Simulation summary

Compound; Symmetry; System; Theory; Remark; Volume [Å³/atom]; measured
GeSi3O8; Imm2; -; MACE-MPA-0 (machine-learned potential); -; 8; -
ordered Hg0.5Zn0.5S0.5Se0.5; Pmm2; -; r2SCAN; -; 24; -
Nb5C2N3; R-3m; at 8 gigapascals; PBEsol; -; 10; -
In2GaAl3P6; P-4m2; -; PBEsol; -; 22; -
Ge2SeTe; P4/mmm; at 1.5 GPa; PBEsol; -; 23; -
LaNi2Ge2; I4/mmm; -; rVV10; -; 18; -
Lu3CuS3Te2; P-62m; (10-10) biaxial strain, ε = -1.5%; MACE-MPA-0 (machine-learned potential); -; 36; -
Cd2ZnS3; I-4m2; +3% biaxial strain in the (001) plane; PBE; -; 24; -
Zr3GeO8; Cmmm; -; MACE-MPA-0 (machine-learned potential); -; 12; Zr3GeO8 (I-42m): volume 10.91 Å³/atom (diffraction)
HfO2; P42/nmc; at 6 GPa; PET-OMat-S+D3(BJ) (machine-learned potential); -; 11; HfO2 (P21/c) at ambient pressure: volume 11.53 Å³/atom (diffraction)
GdY3Fe4O12; Pm; -; PBE+U; -; 12; -
ScBN2; P-6m2; -; LDA; -; 10; -
Ru2NiGe2Si; P3m1; at 6 gigapascals; PBEsol; -; 13; -
In3AlP2N2; Cm; -; r2SCAN; -; 19; -
BiRu2AsO6; R3; -; MACE-MPA-0 (machine-learned potential); doubtful: it relaxed to a cell whose proportions differ from the given one's by over 8%; 13; -
ordered Mg0.5Zn0.5O; R-3m; (0001) biaxial strain, ε = -4.5%; BLYP; -; 10; -
Co3PdSi4; R3; -; PBE; -; 12; -
antimony; Im-3m; -; RPBE; -; 28; Sb (R-3m): volume 29.99 Å³/atom (78 K, diffraction)
ordered Cd0.25Hg0.375Zn0.375S; P3m1; -; PET-OMAD-S (machine-learned potential); -; 23; -
zinc-blende tin carbide; F-43m; -; PET-OMAD-S (machine-learned potential); -; 16; -
SnZrSi2O8; I-4m2; -; PBEsol; -; 11; -
wurtzite gallium arsenide; P63mc; -; LDA; -; 22; GaAs (F-43m): volume 22.59 Å³/atom (diffraction)
TiMoSi4; Amm2; -; PET-OMat-S (machine-learned potential); doubtful: it relaxed to a cell whose proportions differ from the given one's by over 8%; 14; -
Os4GeSi3; R3; -; PET-OMat-S (machine-learned potential); -; 14; -
SnSi5; P3m1; -; r2SCAN; -; 22; -
NiCuSe2S2; P2/m; +1% uniaxial strain along [001]; PBEsol; -; 17; -
LaCu2In; Fm-3m; -; PBEsol; -; 19; volume 20.14 Å³/atom (diffraction)
half-Heusler MgAuSn; F-43m; at 6 gigapascals; PET-MAD-S 1.6 (machine-learned potential); -; 21; MgAuSn (F-43m) at ambient pressure: volume 21.95 Å³/atom (diffraction)
L12 TiNi3; -; -; r²SCAN+rVV10; -; 11; TiNi3 (P63/mmc): volume 11.67 Å³/atom (diffraction)
YPdCd; F-43m; -; PET-MAD-S 1.6 (machine-learned potential); -; 24; -
ordered PtGe0.5Si0.5; Pmc21; uniaxial strain ∥ [001]: +2.4%; PET-MAD-S 1.6 (machine-learned potential); -; 16; -
GeBi2Te4; R-3m; -; rVV10; -; 34; volume 29.61 Å³/atom (diffraction)